According to r2SCAN+SOC, N4 Ta2 Ti3 (#12) (under 4 GPa pressure) has a volume per atom of 10.7 A^3/atom.
At the DFT-PBEsol level, ordered Mg$_{0.4}$Zn$_{0.6}$O (#44) shows a volume per atom of 11.8 A^3/atom.
According to PET-MAD-S 1.6 (machine-learned potential), ZnPdAg3 (Cm) has a volume per atom of 16.2 A^3/atom.
According to DFT (LDA), Ba1 Pb1 Te2 (#123) has a volume per atom of 36.8 A^3/atom.
At the DFT-PBEsol level, Au3 C6 Cs1 K2 (#12) shows a volume per atom of 25.5 A^3/atom.
Experiment gives C14H8N2Se3 (Pca21) a volume of 12.67 Å³/atom (296 K, diffraction). According to HSE06+D3, C14H8N2Se3 (Pca21) has a volume per atom of 12.5 A^3/atom.
At the PET-OMat-S (machine-learned potential) level, Fe1 Ni9 Zn2 (#123) (-3% (001) biaxial strain) shows a volume per atom of 10.9 A^3/atom.
At the MACE-MPA-0 (machine-learned potential) level, Co1 Ir3 Mn4 (#139) shows a volume per atom of 13.6 A^3/atom.
According to DFT-HSE06, tin(IV) nitride (Sn$_3$N$_4$) (#62) has a volume per atom of 12.6 A^3/atom.
At the rVV10 level, C12H16Cl2AuN4O2 (P-1) (under an applied pressure of 2 GPa) shows a volume per atom of 9.1 A^3/atom.
As measured, HgI (I4/mmm) at ambient pressure has a volume of 34.92 Å³/atom (150 K, diffraction). According to r2SCAN+D3(BJ), mercury(I) iodide (HgI) (#139) (under 1 GPa pressure) has a volume per atom of 34.0 A^3/atom.
At the DFT-r2SCAN level, Ge3 Si10 Sn1 (#160) (-2% (0001) biaxial strain) shows a volume per atom of 20.9 A^3/atom.
At the rev-vdW-DF2 level, ordered Zr$_{0.5}$Ti$_{0.5}$Te$_2$ (#10) ([001] axis strained uniaxially by -1%) shows a volume per atom of 28.0 A^3/atom.
At the DFT-HSE06 level, O9 Pb3 Ru1 Ti1 Zr1 (#38) (-1.2% (100) biaxial strain) shows a volume per atom of 12.9 A^3/atom.
At the DFT-PBEsol level, C1 N4 Ta3 V2 (#156) shows a volume per atom of 9.9 A^3/atom.
According to PET-OMat-S (machine-learned potential), Ag1 In5 (#65) (remark: doubtful: it relaxed to a cell whose proportions differ from the given one's by over 8%) has a volume per atom of 25.5 A^3/atom.
According to DFT-r2SCAN, Na2MgH4 (I4/mmm) has a volume per atom of 12.3 A^3/atom.
At the PET-MAD-S 1.6 (machine-learned potential) level, As1 Ba2 F2 Sb1 Zn2 (#99) shows a volume per atom of 22.8 A^3/atom.
According to DFT-r2SCAN, Rh1 Ru7 (#187) (under 10 GPa pressure) has a volume per atom of 14.4 A^3/atom.
At the DFT-PBEsol level, epsilon-tungsten semicarbide ([0001] axis strained uniaxially by +1.6%) shows a volume per atom of 12.4 A^3/atom.
According to optPBE-vdW, Ni3Pt5Si4 (C2) has a volume per atom of 14.8 A^3/atom.
According to PET-OMat-S (machine-learned potential), Co1 Mn1 Zn2 (#139) (under 3 GPa pressure) has a volume per atom of 12.6 A^3/atom.
Experiment gives ZrGeO4 (I41/a) a volume of 10.41 Å³/atom (diffraction). According to LAK, zirconium germanate (ZrGeO$_4$) (#8) has a volume per atom of 13.2 A^3/atom.
According to MS-B86bl, D022 Pd$_3$In (-1% (001) biaxial strain) has a volume per atom of 15.8 A^3/atom.
At the DFT-PBEsol level, Ta3Ru3Pd2 (Pmmm) (-2.25% biaxial strain in the (100) plane) shows a volume per atom of 14.7 A^3/atom.
At the rev-vdW-DF2 level, Ag2 Co1 Ge1 Se4 (#31) (FM configuration) shows a volume per atom of 24.2 A^3/atom.
At the MACE-MPA-0 (machine-learned potential) level, Pb1 Se3 Zr1 (#221) shows a volume per atom of 28.5 A^3/atom.
Experimentally, C10H8N2S2 (P21/c) has a volume of 10.94 Å³/atom (153 K, diffraction). According to PET-OMat-S+D3(BJ) (machine-learned potential), C$_{10}$H$_8$N$_2$S$_2$ (#14) has a volume per atom of 10.4 A^3/atom.
According to DFT-r2SCAN, ordered Na$_2$AuI$_{2.5}$Cl$_{0.5}$ (#12) has a volume per atom of 30.6 A^3/atom.
According to DFT-r2SCAN, Al1 Co3 Mo1 Ti3 (#187) has a volume per atom of 13.7 A^3/atom.
At the WC level, Ag1 Ge1 In1 S4 (#82) shows a volume per atom of 23.8 A^3/atom.
According to EAM (force field), Al3 Co2 Fe7 (#8) has a volume per atom of 12.4 A^3/atom.